First-principles data

Within r2SCAN, Ti3CO2 (space group Fddd) is found to have a C<sub>11</sub> of 407 GPa, a C<sub>12</sub> of 125 GPa, a C<sub>13</sub> of 161 GPa, a C<sub>22</sub> of 433 GPa, a C<sub>23</sub> of 131 GPa and a C<sub>33</sub> of 395 GPa. Within HSE06, AlRhRuZr (space group F-43m) is found to have a theoretical energy band gap of 0.2 eV. Within r²SCAN+rVV10, SrTlSeI (space group R3m) is found to have a number of electrons in occupied 6s states per Tl atom of 1.9, a normalized first moment of the occupied Tl 6s projected density of states about the VBM of -4.23 eV, a number of electrons in occupied 6p states per Tl atom of 1.0, a number of electrons in occupied 4p states per Se atom of 5.1, a normalized first moment of the occupied Se 4p projected density of states about the VBM of -1.30 eV and a number of electrons in occupied 5p states per I atom of 5.6. Ga<sub>2</sub>ZnAg<sub>5</sub> (space group Pbam) was studied in r2SCAN, where its average volume per atom equals 17 Å3/atom. Within r2SCAN, NiTa<sub>4</sub>P (space group I422) is found to have an abs(C<sub>Q</sub>) for Ni of 20.1 MHz, a highest-frequency Ni NQR line of 10.1 MHz, an EFG tensor eigenvalue V<sub>zz</sub> for P of 2.86 ×10²¹ V/m² and a phosphorus electric field gradient (EFG) asymmetry parameter of 0.00. Nb3VB7 (space group Cmcm) was studied in r2SCAN, where its Re ε<sub>r</sub> at 633 nm wavelength equals -4.1 and its imaginary dielectric function ε<sub>2</sub>(633 nm) equals 23. Within r2SCAN, Y2CoGa (space group P21/m) is found to have a mean Bader effective charge Q<sub>B</sub> of Y of 1.47 e, a mean Bader effective charge Q<sub>B</sub> of Co of -1.54 e and a mean Bader effective charge Q<sub>B</sub> of Ga of -1.41 e. Within HSE06, MgSrF<sub>4</sub> (space group P2<sub>1</sub>/c) is found to have a theoretical smallest direct gap of 9.18 eV and a theoretical E<sub>g</sub> (with SOC) of 9.18 eV. Cu<sub>3</sub>Rb<sub>3</sub>As<sub>2</sub> (space group R-3m) was studied in r²SCAN+rVV10 shifted to the HSE06 gap, where its theoretical absorption onset relative to the band gap equals 0.11 eV, its lowest photon energy with direct absorption coefficient α<sub>dir</sub> ≥ 10 μm⁻¹ equals 2.48 eV, its 589 nm absorption coefficient due to k-conserving transitions equals 0.24 per μm and its ideal PCE at 0.5 μm absorber thickness (direct transitions only) equals 18.3 %. Within r2SCAN, Ga<sub>2</sub>Y<sub>4</sub>O<sub>9</sub> (space group Pbcn) is found to have an effective mass of electrons of 0.45 m₀. Within r2SCAN, La2Pd3AgGa4 (space group P-4m2) is found to have a width of the hyperbolic region of 0.00 eV and an average interband ε₂ between 800 and 2500 nm of 41. Within r²SCAN+U, MnSO<sub>4</sub> (space group Pnma) is found to have a largest local spin moment inside an integration sphere of 4.22 μ_B, an average spin splitting within 1 eV below the valence band maximum of 0.006 eV, a mean spin-splitting energy over the first 1 eV of the unoccupied bands of 0.007 eV and a relative energy of the lowest-lying non-altermagnetic spin structure (lowest altermagnet taken as zero) of 1.1 meV per magnetic atom. When MnSO4 (Cmcm) is measured, the ordered moment is 4.8 μB (for Mn, 4.2 K, neutron powder diffraction). Within r2SCAN, YZn2Ge2 (space group Cmcm) is found to have an unscreened Drude plasma energy of 4.94 eV, a lowest principal unscreened plasma frequency of 3.38 eV, a lowest-energy plasmon of 15.40 eV, an opaque-surface solar absorptance α<sub>sol</sub> of 40 %, a daylight transmittance of a 10 nm film of 18 % and a width of the hyperbolic region of 0.00 eV. Within r2SCAN, V<sub>3</sub>TaC (space group Pnma) is found to have an enthalpy of formation of -0.4 eV atom⁻¹. Within r2SCAN, Ni<sub>7</sub>SbP<sub>2</sub> (space group I4/mmm) is found to have an unscreened plasma frequency of 4.35 eV, a r.m.s. Fermi speed of 3.78 ×10⁵ m/s, a product of resistivity and mean free path of 10.6 ×10⁻¹⁶ Ω m², a plasma frequency along the direction where it is lowest of 2.84 eV, a highest plasma frequency ω<sub>p</sub> in any direction of 4.93 eV and a product of bulk resistivity and mean free path (ρ<sub>0λ</sub>) along the optimal axis of 8.08 ×10⁻¹⁶ Ω m². Within r2SCAN, Ga<sub>4</sub>CuNi<sub>5</sub> (space group P4/mmm) is found to have an average Bader volume of Ni of 11.8 Å3, an average Bader volume of Cu of 11.1 Å3 and an average Bader volume of Ga of 11.7 Å3.